DFT results

MgSnO2 (P4/nmm) by SevenNet-l3i5+D3(BJ) (machine-learned potential) → volume 15 Å³ per atom
calcite-type aluminum orthoborate (R-3c, no. 167) by DFT-PBE → volume 8 Å³ per atom [experimental value: volume 7.91 Å³/atom (diffraction)]
Al2 Li1 Rh1 (Fm-3m, no. 225) by DFT-PBE → volume 14 Å³ per atom [experimental value: volume 13.35 Å³/atom (diffraction)]
platinum silicide (PtSi) (Fm-3m, no. 225), at 12 gigapascals by DFT (LDA) → volume 15 Å³ per atom [experimental value: PtSi (Pnma) at ambient pressure: volume 14.79 Å³/atom (diffraction)]
MgTi (R-3m) by DFT (LDA) → volume 18 Å³ per atom
gallium arsenide (GaAs), biaxially strained by -0.75% in the (001) plane by RPBE → volume 24 Å³ per atom [experimental value: unstrained GaAs (F-43m): volume 22.59 Å³/atom (diffraction)]
Nb1 O8 Ti2 W1 (Cm, no. 8), biaxially strained by +1% in the (001) plane by DFT-r2SCAN → volume 13 Å³ per atom
Cr1 V1 (Pm-3m, no. 221) by DFT-PBEsol → volume 12 Å³ per atom
Cd1 Hg1 Te2 (P-6m2, no. 187), input structure: Amm2 (No. 38) by DFT-PBEsol → volume 33 Å³ per atom
Ge4 S3 Se1 (C2/m, no. 12) by SevenNet-l3i5 (machine-learned potential) → volume 21 Å³ per atom
cementite (iron carbide), +2% uniaxial strain parallel to [001] by SevenNet-0 (machine-learned potential) → volume 10 Å³ per atom [experimental value: unstrained Fe3C (Pnma): volume 9.67 Å³/atom (120 K, diffraction)]
Ag1 Br6 K2 Sb1 (Fm-3m, no. 225) by DFT-PBEsol → volume 33 Å³ per atom